When the (101) surface of La2 O2 Te1 (space group I4/mmm, no. 139) (film 7.9 angstroms in thickness) is calculated with DFT-PBE, the ionisation energy is 2.81 eV.

We ran DFT-PBE on neutral Va_H (12-fold site) in H3 I1 Sr2 (space group P-3m1, no. 164) (24-atom supercell) (remark: doubtful: the moment doesn't fit the electron count, so bands are partly filled on this k-mesh) and found that its total magnetization of the cell is 0.852 Bohr magnetons and its maximum local spin moment is 0.026 Bohr magnetons.

We ran DFT-PBE on the (10-10) surface of Bi1 K1 S2 (space group R-3m, no. 166) (film 10.8 angstroms in thickness) and found that its work function φ is 4.44 eV.

We ran rSCAN on 3C-SiC and found that its cell volume per atom is 10.3 Å³/atom. When it is measured, the volume is 10.35 Å³/atom (diffraction).

We ran DFT-PBE on the (001) surface of Al1 Ga1 S3 (space group C2/m, no. 12) (film 6.9 angstroms in thickness) and found that its conduction band minimum below the vacuum level is 4.77 eV.

We ran HSE06@PBE on Mo4S7Se (space group Pm) and found that its calculated largest energy gap near the Fermi level is 1.259 eV and its calculated energy separation between the highest filled and lowest empty states is 1.259 eV.

We ran DFT-PBE on the (11-20) surface of ordered Sn0.25Ge0.75 (space group P3m1, no. 156) (H-terminated 4.2 Å slab) and found that its conduction band minimum below the vacuum level is 2.93 eV.

We ran GLLB-SC on ordered SnGe0.5Si1.5N4 (space group R3m, no. 160) and found that its directionally averaged hole effective mass (harmonic mean) is 1.572 m₀.

When the (010) surface of O4 Si1 Ti1 (space group Cmmm, no. 65) (film 6.4 angstroms in thickness) is calculated with DFT-PBE, the surface energy γ is 0.65 J/m^2.

When ordered Mg0.5Zn0.5SiO3 (space group R3, no. 146) is calculated with PW91 (remark: doubtful: it includes the strain energy of another functional's geometry), the E_form is -2.43 eV per atom.

When ordered Sc0.25In0.5Al0.25N (space group Cm, no. 8) is calculated with DFT-PBEsol, the effective mass of electrons is 0.21 m₀.

When the (11-20) surface of ordered Mg0.4Hg0.2Zn0.4Te (space group R3m, no. 160) (film 9.0 angstroms in thickness) is calculated with DFT-PBE, the conduction band minimum below the vacuum level is 3.85 eV.

When a (001) film of CoCu2 (about 11 Å thick, with Ru for the outermost Cu) is calculated with DFT-PBEsol, the electronic density of states near the Fermi level (within about 0.2 eV) is 1.044 states/eV per atom, the spin polarization ratio near the Fermi energy is -14.75 % and the maximum local spin moment is 0.165 Bohr magnetons.

When the (100) surface of Co1 Fe4 (space group C2/m, no. 12) (film 11.4 angstroms in thickness) is calculated with MACE-MPA-0 (machine-learned potential), the surface energy γ is 2.83 J/m^2.

When Ni6 P1 Sn2 (space group P-62m, no. 189) is calculated with PET-OMat-S (machine-learned potential), the E_form is -0.29 eV per atom.

When neutral Va_C (site 2 of 3) in C5 Ta4 Zr1 (space group R-3m, no. 166) (relative to the pure elements, supercell of 40 atoms) is calculated with DFT-PBEsol, the formation energy is 1.09 eV.

We ran DFT-PBEsol on neutral Va_O (site 3 of 6) in ordered Hf0.75Zr0.25O2 (space group Pmm2, no. 25) (relative to the pure elements, supercell of 24 atoms) and found that its formation energy is 6.07 eV.

We ran DFT-PBEsol on Ca1 O6 Sc1 Sr1 V1 (space group I-4, no. 82) and found that its maximum zone-centre phonon frequency ω_max of the modelled cell is 798.0 1/cm.

We ran DFT-PBE on the (10-10) surface of ordered PbS0.75Se0.25 (space group R-3m, no. 166) (film 6.2 angstroms in thickness) and found that its calculated smallest direct gap is 0.397 eV.

When Cd1 In2 Mg2 O8 Si1 (space group Cm, no. 8) is calculated with DFT-PBE, the cell volume per atom is 12.4 Å³/atom.

We ran HSEsol on Cu2 In1 La1 O4 (space group C2/m, no. 12) (ε_biaxial = +2%, strain plane (001) in the ordered-cell basis) and found that its calculated largest energy gap near the Fermi level is 2.083 eV and its calculated energy separation between the highest filled and lowest empty states is 2.083 eV.

When neutral Va_O (4-fold site) in M-type LuTaO4 (relative to the pure elements, supercell of 24 atoms) is calculated with DFT-PBEsol (remark: doubtful: it includes the strain energy of another functional's geometry), the formation energy is 6.44 eV.

When Al1 O6 Y3 (space group Cmc21, no. 36) is calculated with DFT (r2SCAN), the effective mass of electrons is 0.61 m₀.

We ran SCAN on the (100) surface of As1 B3 Sb2 (space group Imm2, no. 44) (film 3.6 angstroms in thickness) and found that its ionisation energy is 5.25 eV.